Simulation summary

* trigonal InAl5AsSb5 (space group P3m1), under 6 GPa pressure: rSCAN computed band gap 1.17 eV
* Cd2Be4S3Se3 (space group P3m1): HISS+SOC computed band gap 3.61 eV
* hexagonal AlCu (space group P6/mmm), ε_[1-100] = +1.2%, uniaxial: r²SCAN computed band gap 0.00 eV; vs expt.: unstrained AlCu (C2/m): band gap = 0 eV (metallic, no gap)
* monoclinic SnGe2SeTeS (space group Cm): HSE (remark: doubtful: it relaxed to a cell whose proportions differ from the given one's by over 8%) computed band gap 0.40 eV
* InGa2Al2As5 (space group Cm): GW (G0W0@HSE06) computed band gap 1.94 eV
* rhombohedral ordered Hg0.2Zn0.8Te (space group R3m), under 1 GPa pressure: DD-r²SCANH+SOC computed band gap 1.23 eV
* orthorhombic RuCuAl6 (space group Cmmm): HSE computed band gap 0.00 eV
* In3Ga2P2Sb3 (space group R3m), +1% uniaxial strain along [0001]: B3PW91 (remark: doubtful: the run may have ended in a false, metastable or unconverged electronic or spin state) computed band gap 0.44 eV
* scheelite SrWO4 (space group I41/a): GGA-PBEsol computed band gap 4.44 eV
* CrSe2 (space group Pa-3): LDA+SOC computed band gap 0.00 eV; vs expt.: CrSe2 (1H (trigonal prismatic) monolayer, P63/mmc): band gap = 0.75 eV (monolayer, film, nanostructure, scanning tunneling spectroscopy)
* orthorhombic Cd2SnO4: HISS computed band gap 3.00 eV
* trigonal Pt3TeS2Se3 (space group P3m1): r²SCAN+rVV10 computed band gap 0.00 eV
* rhombohedral CaIn2SnO6 (space group R3), under 6 GPa pressure: HSE computed band gap 3.64 eV
* BeZnSnPbBi4 (space group I-4): HISS computed band gap 0.00 eV
* cubic W2MoRu (space group Fm-3m): HSE computed band gap 0.00 eV
* monoclinic Sn2PtS3Se3 (space group Cm), under 3 GPa pressure: DFT-LDA computed band gap 0.42 eV
* monoclinic In3AlAs2SbP (space group Cm): GGA-PBEsol (remark: doubtful: the gap is so narrow that the bands may be crossed or inverted) computed band gap 0.13 eV
* monoclinic ZnAl2Se2S2 (space group P2): DD-RSH-CAM computed band gap 3.95 eV
* MoW3O12 (space group Pm), +1.6% biaxial strain in the (001) plane, other dimensions held: SCAN computed band gap 1.46 eV
* monoclinic CdSnBiSb (space group Cm): HSE computed band gap 0.00 eV
* Y2SH4 (space group R-3m): DSH computed band gap 2.29 eV
* tetragonal Zr4ZnGa (space group I422): HSEsol computed band gap 0.00 eV
* orthorhombic RbAuS (space group Cmcm): PBEsol+D3(BJ) computed band gap 1.77 eV
* rhombohedral MgGa (space group R-3m): GGA-PBEsol computed band gap 0.00 eV
* rhombohedral MgRhF6 (space group R-3): HSE computed band gap 2.18 eV
* α-AgGaO2, (0001) plane strained biaxially by -3%: DD-r²SCANH computed band gap 2.27 eV; vs expt.: unstrained AgGaO2 (α, delafossite, R-3m): band gap = 2.38 eV
* monoclinic SrTa2S5O (space group Cm): GGA-PBEsol computed band gap 1.24 eV
* ferroelectric NaNO2: DD-RSH-CAM computed band gap 7.93 eV; vs expt.: optical gap = 3.14 eV (293 K)
* S (space group C2221), +1.5% biaxial strain in the (001) plane: DD-RSH-CAM (remark: doubtful: the k-points may have missed a band edge, or a crossing of bands) computed band gap 3.69 eV; vs expt.: unstrained S (Fddd): band gap = 2.65 eV (direct)
* trigonal ordered Sn0.25Si0.25Ge0.5 (space group P3m1), under 1.5 GPa pressure: HSE computed band gap 0.00 eV
* tetragonal Ir5Ni (space group P4/mmm), (110) plane strained biaxially by -1%: vdW-DF computed band gap 0.00 eV
* rhombohedral Sr2MgAu (space group R3m): MS-B86bl computed band gap 0.00 eV